Within PET-MAD-S 1.6 (machine-learned potential), rock-salt hafnium nitride (in the unit cell of ScN) is found to have a B0 of 272 GPa. In the lab, unstrained HfN (rock salt, Fm-3m) shows a bulk modulus of 306 GPa.
Within PET-OMat-S (machine-learned potential), CdSnS₂ (R3̄m) is found to have a B0 of 61 GPa.
PdAuSn₈ (C222) was studied in SevenNet-0 (machine-learned potential), where its B0 equals 49 GPa.
Within DFT (PBE), CaZn3O4 (Pm) is found to have a B0 of 108 GPa.
Within DFT (PBE), BaPbSn2O6 (P4/mmm) is found to have a B0 of 139 GPa.
Within SevenNet-l3i5 (machine-learned potential), ordered Si₀.₅Ge₀.₅ (Imm2) is found to have a B0 of 78 GPa.
Ge3N4 (I-43d) was studied in PET-MAD-S 1.6 (machine-learned potential), where its B0 equals 206 GPa. As measured, Ge3N4 (Fd-3m) has a bulk modulus of 295 GPa (powder, high-pressure equation of state).
MoP (P-6m2) was studied in SevenNet-0 (machine-learned potential), where its B0 equals 234 GPa. In experiments on MoP (P-6m2), the bulk modulus is 213 GPa (WC-type hexagonal, powder, 300 K, high-pressure synchrotron XRD).
Within DFT (PBEsol), Li2Pt (P6/mmm) (on the lattice of Li2Zn) is found to have a B0 of 52 GPa.
Within MACE-MPA-0 (machine-learned potential), TaTi₂Co₈Ni (Pmm2) is found to have a B0 of 206 GPa.
Within PET-OMat-S (machine-learned potential), Ti₃NiSi₈ (Cmmm) is found to have a B0 of 120 GPa.
InGa₂YN₄ (P3m1) was studied in DFT (PBEsol), where its B0 equals 142 GPa.
TiZr₂NbSi₈ (Pmm2) was studied in MACE-MPA-0 (machine-learned potential), where its B0 equals 144 GPa.
Within DFT (PBEsol), AgCdN (P6̄m2) is found to have a B0 of 93 GPa.
Within DFT-LDA, Sc3InN4 (Pm-3m) is found to have a B0 of 219 GPa.
Within SevenNet-l3i5 (machine-learned potential), simple cubic Bi (Pm-3m) is found to have a B0 of 50 GPa. Experimentally, Bi (R-3m) has a bulk modulus of 32 GPa (298 K).
FeNiSi4 (R-3m) was studied in PET-OMat-S (machine-learned potential), where its B0 equals 144 GPa.
Sn₃P₄ (P6₃/m) was studied in DFT (PBEsol), where its B0 equals 41 GPa.
Within DFT (PBEsol), IrNi (P4/mmm) is found to have a B0 of 309 GPa.
Ga5AlAs6 (R3) was studied in PET-OMat-S (machine-learned potential), where its B0 equals 60 GPa.
L10 PdHg was studied in DFT (PBEsol), where its B0 equals 147 GPa.
Within MACE-MPA-0 (machine-learned potential), PtNiAl₄ (I422) is found to have a B0 of 136 GPa.
IrPtSi2 (Pmn21) was studied in SevenNet-0 (machine-learned potential), where its B0 equals 164 GPa.
Within PET-OMat-S (machine-learned potential), Mg₅S₃SeTe (R3m) is found to have a B0 of 47 GPa.
MoCoNi₂ (Pmmm) was studied in SevenNet-0 (machine-learned potential) (remark: not the ground state), where its B0 equals 231 GPa.
Within GFN1-xTB (tight binding), In3Ga5N8 (Pm) is found to have a B0 of 91 GPa.
Sr₂WReO₆ (Fm3̄m) was studied in MACE-MPA-0 (machine-learned potential), where its B0 equals 150 GPa.
Within SevenNet-0 (machine-learned potential), Hf₂SnSiO₈ (I4̄m2) is found to have a B0 of 195 GPa.
AgBiPI (R3m) was studied in PBE+D3(BJ), where its B0 equals 52 GPa.
Hf2TiP2O (I4/mmm) was studied in SevenNet-0 (machine-learned potential), where its B0 equals 146 GPa.
Within PET-MAD-S 1.6 (machine-learned potential), HfZrN2 (P-6m2) is found to have a B0 of 224 GPa.
hexagonal tungsten trioxide (P6/mmm) was studied in DFT (PBEsol), where its B0 equals 186 GPa. In experiments on WO3 (P21/c), the bulk modulus is 27 GPa.